We ran PBEsol on the hafnium tungsten nitride HfW₂N₃ (P-3m1) and found that its density of states within about 0.2 eV of the Fermi level is 0.421 states/eV per atom.
In the lab, Ni (Fm-3m) shows an ordered moment of 0.62 μB (for Ni, neutron scattering). When Ni (Im-3m) is calculated with LDA, the density of states within about 0.2 eV of the Fermi level is 1.876 states/eV per atom, the mean Fermi velocity is 2.409 10⁵ m/s, the spin polarisation near the Fermi level is -64.51 % and the largest spin moment on one atom is 0.571 μB.
We ran PBE on the cesium gold indium bromide Cs₂AuInBr₆ (P4/mmm) and found that its density of states within about 0.2 eV of the Fermi level is 0.094 states/eV per atom.
We ran PBE on the barium sodium zinc germanide BaNaZn₂Ge₂ (P-6m2) and found that its density of states within about 0.2 eV of the Fermi level is 0.464 states/eV per atom.
We ran WC on Mg₂AgCd intermetallic (Fm-3m) (at a pressure of 8 GPa) and found that its density of states within about 0.2 eV of the Fermi level is 0.242 states/eV per atom and its mean Fermi velocity is 13.44 10⁵ m/s.
We ran r2SCAN on the cadmium chromium germanide Cd₂CrGe₂ (Imm2) and found that its density of states within about 0.2 eV of the Fermi level is 0.294 states/eV per atom, its spin polarisation near the Fermi level is 30.20 % and its largest spin moment on one atom is 3.908 μB.
We ran PBE on BaAl4 (I4/mmm) and found that its density of states within about 0.2 eV of the Fermi level is 0.267 states/eV per atom.
When HfZrBr₃Cl₃ (P31m) (at a pressure of 0.5 GPa) is calculated with PBE+D3(BJ) (remark: doubtful: the average over energy may be far from the value at the Fermi level itself, and can even change the other way), the density of states within about 0.2 eV of the Fermi level is 0.302 states/eV per atom.
We ran LDA on the iron cobalt platinum boride FeCoPt₂B₄ (Pm) (-1.6% biaxial strain parallel to (100)) (remark: doubtful: the average over energy may be far from the value at the Fermi level itself, and can even change the other way) and found that its density of states within about 0.2 eV of the Fermi level is 0.235 states/eV per atom.
When InFeNAs (P3m1) is calculated with PBEsol, the density of states within about 0.2 eV of the Fermi level is 0.484 states/eV per atom.
When BiSbO₂Te₂ (Cmmm) is calculated with r2SCAN, the density of states within about 0.2 eV of the Fermi level is 0.327 states/eV per atom.
We ran PBE on Pd2SiGe (Pmc21) (on the lattice of Ni2SiGe) and found that its density of states within about 0.2 eV of the Fermi level is 0.192 states/eV per atom.
When cobalt monosulfide (P6₃/mmc) (at a pressure of 2 GPa) is calculated with PBEsol, the density of states within about 0.2 eV of the Fermi level is 0.778 states/eV per atom.
When AuAlPI (R3m) is calculated with r2SCAN, the density of states within about 0.2 eV of the Fermi level is 0.280 states/eV per atom and the mean Fermi velocity is 4.946 10⁵ m/s.
When manganese(II) telluride (P6₃/mmc) is calculated with PW91 (remark: doubtful), the density of states within about 0.2 eV of the Fermi level is 0.314 states/eV per atom.
When LaAuIn intermetallic (P-62m) (at the lattice parameters of LaRhIn) is calculated with PBE, the density of states within about 0.2 eV of the Fermi level is 0.428 states/eV per atom.
We ran LDA on an ultrathin sheet of tantalum tin sulfide TaSnS₄ (ε_biax = +2.4% in plane) and found that its density of states within about 0.2 eV of the Fermi level is 0.418 states/eV per atom and its mean in-plane stress, positive in tension is 1.810 N/m.
We ran PBE on Ni₃Cu₃Sn₂ intermetallic (Pmm2) and found that its density of states within about 0.2 eV of the Fermi level is 0.502 states/eV per atom.
When ScHf₃ intermetallic (P6₃/mmc) is calculated with WC, the density of states within about 0.2 eV of the Fermi level is 0.740 states/eV per atom.
We ran rev-vdW-DF2 on FeB-type hafnium monosilicide (-1% biaxial strain parallel to (001)) and found that its density of states within about 0.2 eV of the Fermi level is 0.231 states/eV per atom.
We ran PBEsol on GaAlBi₂ intermetallic (P3m1) (-4.5% strain along the [0001] axis, no transverse cell relaxation) and found that its density of states within about 0.2 eV of the Fermi level is 0.057 states/eV per atom, its energy relative to the unstrained cell is 18.53 meV/atom and its uniaxial stress, positive in tension is -4.252 GPa.
When LuYOsMg intermetallic (F-43m) is calculated with PBE, the density of states within about 0.2 eV of the Fermi level is 0.618 states/eV per atom and the mean Fermi velocity is 4.406 10⁵ m/s.
We ran r2SCAN on Ag₅CuSn₂ intermetallic (Pmm2) (-2% biaxial strain parallel to (010)) and found that its density of states within about 0.2 eV of the Fermi level is 0.264 states/eV per atom.
In the lab, MnCo2Ga (Fm-3m) shows an ordered moment of 3 μB (L21, for Mn). We ran r2SCAN on Heusler MnCo₂Ga (Fm-3m) and found that its density of states within about 0.2 eV of the Fermi level is 0.713 states/eV per atom, its mean Fermi velocity is 2.425 10⁵ m/s, its spin polarisation near the Fermi level is 0.70 % and its largest spin moment on one atom is 2.953 μB.